Simulation summary

1. Ba5Co5O14 (C2): r²SCAN+U atomic volume 13.8 Å³/atom
2. CoCl2 (P42/nmc): r²SCAN+rVV10 atomic volume 23.1 Å³/atom; vs lab value: CoCl2 (R-3m): volume = 21.09 Å³/atom (diffraction)
3. CeRu2P2 (I4/mmm): r2SCAN meta-GGA atomic volume 16.2 Å³/atom
4. Zr2TcFe3 (P63/mmc): r2SCAN meta-GGA atomic volume 15.4 Å³/atom
5. ZnZr(BO3)2 (R-3): HSE06 hybrid DFT atomic volume 10.0 Å³/atom
6. Cs3As7 (R3): r²SCAN+rVV10 atomic volume 39.0 Å³/atom; vs lab value: Cs3As7 (Pbca): volume = 36.98 Å³/atom (diffraction)
7. GdPt6Pb (Fm-3m): r2SCAN meta-GGA atomic volume 17.3 Å³/atom
8. Cs2Ag2HfTe4 (C222): r²SCAN+rVV10 atomic volume 36.1 Å³/atom
9. IrVO4 (P21): r2SCAN meta-GGA atomic volume 10.2 Å³/atom
10. BaPb2O3 (Cm): rev-vdW-DF2 atomic volume 19.6 Å³/atom
11. Gd2B3 (Cmcm): r2SCAN meta-GGA atomic volume 14.6 Å³/atom
12. alpha-SnSe (Pnma): r²SCAN+rVV10 atomic volume 27.2 Å³/atom; vs lab value: SnSe (Fm-3m): volume = 27.27 Å³/atom (diffraction)
13. Cs2Bi2Ga2O7 (P-3m1): r2SCAN meta-GGA atomic volume 21.0 Å³/atom
14. Hf4N5I (P-3m1): GGA-PBE atomic volume 14.8 Å³/atom
15. RuOsP8 (P21): r2SCAN meta-GGA atomic volume 15.8 Å³/atom
16. ordered Zr0.5Ti0.5Al (P4/mmm): r2SCAN meta-GGA atomic volume 17.6 Å³/atom
17. SrOs2O7 (I4/mmm): r2SCAN meta-GGA atomic volume 12.2 Å³/atom
18. CsZnSb (P4/nmm): r2SCAN meta-GGA atomic volume 33.6 Å³/atom
19. Ti3AlH (Pm-3m): r2SCAN meta-GGA atomic volume 13.4 Å³/atom
20. LiLuO2 (Pnma): r2SCAN meta-GGA atomic volume 11.8 Å³/atom
21. Cu3O4 (P21/c): r²SCAN+rVV10 atomic volume 9.9 Å³/atom
22. KV2H7 (Amm2): r2SCAN meta-GGA atomic volume 10.6 Å³/atom
23. Cs2AgCuBr6 (Cmmm): HSEsol atomic volume 30.6 Å³/atom
24. Li4BN2H (Immm), nonmagnetic calculation: r2SCAN meta-GGA atomic volume 9.3 Å³/atom